DFT results

r²SCAN predicts that Ga2PAs [P3m1] has a mean atomic volume of 21.5 Å³ per atom.
PET-OMAD-S (machine-learned potential) predicts that B2 CoAl [Pm-3m] has a mean atomic volume of 11.2 Å³ per atom.
PET-MAD-S 1.6 (machine-learned potential) predicts that Zr4CAs4 [I4/mmm] (under biaxial strain of +1.5% in the (001) plane) has a mean atomic volume of 26.6 Å³ per atom.
GGA-PBEsol predicts that InAlN2 [P3m1] (+2% biaxial strain in the (10-10) plane) has a mean atomic volume of 13.2 Å³ per atom.
SevenNet-l3i5 (machine-learned potential) gives the nickel tin antimonide Ni9Sn2Sb [I4/mmm] a mean atomic volume of 13.0 Å³ per atom.
PET-OMat-S (machine-learned potential) gives MnFeCo3Pt3 [P4mm] a mean atomic volume of 13.2 Å³ per atom.
GGA-PBEsol gives the scandium indium gallium selenide Sc2InGaSe6 [R3] a mean atomic volume of 23.6 Å³ per atom.
GGA-PBEsol predicts that kalsilite (KAlSiO4) [P63] (-1% biaxial strain in the (11-20) plane) has a mean atomic volume of 14.3 Å³ per atom. When unstrained KAlSiO4 (P63) is measured, the volume is 14.32 Å³/atom (diffraction).
vdW-DF-C09 predicts that Ba2SO [P4/mmm] has a mean atomic volume of 27.2 Å³ per atom.
EAM (force field) gives titanium [P6/mmm] (under biaxial strain of +1.6% in the (11-20) plane) a mean atomic volume of 17.8 Å³ per atom. In the lab, unstrained Ti (P63/mmc) shows a volume of 17.66 Å³/atom (diffraction).
MACE-MPA-0 (machine-learned potential) predicts that TaSiC2 [R3m] has a mean atomic volume of 12.4 Å³ per atom.
GGA-PBEsol gives Mg4Ir10CoNiB4 [P4/m] (under biaxial strain of -3.6% in the (001) plane) a mean atomic volume of 12.0 Å³ per atom.
LDA gives Sn5SSe4 [R-3m] (under biaxial strain of +0.5% in the (0001) plane) a mean atomic volume of 25.2 Å³ per atom.
GGA-PBE predicts that IrMoO4 [Cmmm] (at 10 GPa) (remark: not the ground state) has a mean atomic volume of 10.8 Å³ per atom.
CHGNet 0.3.0 (machine-learned potential) gives ilmenite-type sodium bismuthate a mean atomic volume of 15.2 Å³ per atom. As measured, it has a volume of 14.31 Å³/atom (diffraction).
GGA-PBEsol predicts that the gallium aluminum antimonide GaAlSb2 [P3m1] has a mean atomic volume of 28.9 Å³ per atom.
GGA-PBE gives Mn2AuZn [P4/mmm] (+0.75% uniaxial strain along [110]) (remark: not the ground state) a mean atomic volume of 15.4 Å³ per atom.
PET-MAD-S 1.6 (machine-learned potential) gives WMoO6 [P4mm] (at 6 GPa) a mean atomic volume of 13.4 Å³ per atom.
rev-vdW-DF2 predicts that Cd2SSe [P4/nmm] has a mean atomic volume of 21.8 Å³ per atom.
GGA-PBEsol predicts that tetragonal Nb4N3 has a mean atomic volume of 11.6 Å³ per atom.
GGA-PBE gives cobalt monosilicide [Fm-3m] a mean atomic volume of 12.8 Å³ per atom.
MACE-MPA-0 (machine-learned potential) predicts that monoclinic rubidium molybdate has a mean atomic volume of 21.7 Å³ per atom. Experimentally, it has a volume of 20.24 Å³/atom (diffraction).
GGA-PBEsol predicts that Li2Sb2O3Te3 [R3] has a mean atomic volume of 20.6 Å³ per atom.
r²SCAN+rVV10 gives selenium [P3_121] (under biaxial strain of -3% in the (0001) plane) a mean atomic volume of 25.7 Å³ per atom. As measured, unstrained Se (P3221) has a volume of 27.10 Å³/atom (diffraction).
r²SCAN predicts that manganese orthotellurate [R-3] (under biaxial strain of -2.25% in the (11-20) plane) (remark: not the ground state) has a mean atomic volume of 11.8 Å³ per atom. As measured, unstrained Mn3TeO6 (R-3) has a volume of 12.11 Å³/atom (293 K, diffraction).
MACE-MPA-0 (machine-learned potential) gives the Gd-Au-Al compound GdAu3Al7 [R-3c] a mean atomic volume of 18.3 Å³ per atom. In experiments on it, the volume is 17.76 Å³/atom (diffraction).
PET-MAD-S 1.6 (machine-learned potential) predicts that L11 PtCu [R-3m] has a mean atomic volume of 13.6 Å³ per atom.
r²SCAN gives alpha-quartz silica [P3_221] a mean atomic volume of 12.6 Å³ per atom. In the lab, it shows a volume of 12.56 Å³/atom (diffraction).
GGA-PBE predicts that PtNiAl3 [P3m1] has a mean atomic volume of 15.1 Å³ per atom.
PET-MAD-S 1.6 (machine-learned potential) gives the sodium molybdenum oxide NaMoO3 [R-3c] (initially R-3c) a mean atomic volume of 11.4 Å³ per atom.
LDA predicts that Sn2Ge2SeSTe2 [Pm] has a mean atomic volume of 25.3 Å³ per atom.
GGA-PBE gives TaSiCSn [Pmm2] a mean atomic volume of 17.2 Å³ per atom.